Compound	Space group	Case	Functional	Result	observed
HgAgSI	P212121	-	r²SCAN+D3	atomic volume 31 Å3/atom	HgAgSI (Pmma): volume = 29.06 Å³/atom (diffraction)
ReB2-type tungsten diboride	-	without spin polarization	DFT (PBE)	mass per unit volume 11.83 g/cc; cohesive energy 7.33 eV per atom; Fermi-level density of states 0.11 per eV per atom	WB2 (hexagonal): density = 12.75 g/cm³
Be2LiNaN2	Aea2	-	r²SCAN+rVV10	net magnetic moment μ 0.0 μ_B/atom	-
Sr3BN3	P4/mmm	-	r2SCAN meta-GGA	E_f -1.1 eV per atom	-
chromium nitride	P63/mmc	without spin polarization	DFT (PBE)	atomic volume 8 Å3/atom	CrN (Fm-3m): volume = 8.92 Å³/atom (diffraction)
AlNaS2	R-3m	-	HSEsol	E_f -1.4 eV per atom	-
LiRbSb2O6	R-3	-	r²SCAN+rVV10	bulk modulus B0 83 GPa	-
Ni3V2S6	C2/m	-	r2SCAN meta-GGA	net magnetic moment μ 0.0 μ_B/atom	-
AlPO4	Fddd	-	r²SCAN+rVV10	net magnetic moment μ 0.0 μ_B/atom	-
ScFe3B2	P6/mmm	-	r2SCAN meta-GGA	mass per unit volume 6.07 g/cc; cohesive energy 5.36 eV per atom; Fermi-level density of states 0.44 per eV per atom	-
ScNaBr4	P2/c	-	r2SCAN meta-GGA	atomic volume 30 Å3/atom	-
ScCsSe2	P63/mmc	-	r²SCAN+rVV10	energy cost of selenium loss to the elemental solid 3.35 eV per Se atom; relative mass loss Δm/m0 for the first Se removal step 7.8 %	-
Mo2Fe2Ac3O13	I4/mmm	-	r²SCAN+U	mass per unit volume 7.70 g/cc; formation energy with respect to competing phases 60 meV per atom	-
half-Heusler MgLiP	F-43m	-	LAK	mass per unit volume 1.93 g/cc; formation energy with respect to competing phases -87 meV per atom	-
Mn3Co2Si3	P63/mcm	-	r2SCAN meta-GGA	largest site-resolved magnetic moment 3.18 Bohr magnetons; saturation magnetization 1.27 T; magnitude of the spin polarisation of the Fermi-level density of states 14 %; lowest energy among non-FM spin configurations, referenced to FM 47 meV per magnetic atom	-
Ni5Si2Te8	R-3m	-	r²SCAN+rVV10	atomic volume 21 Å3/atom	-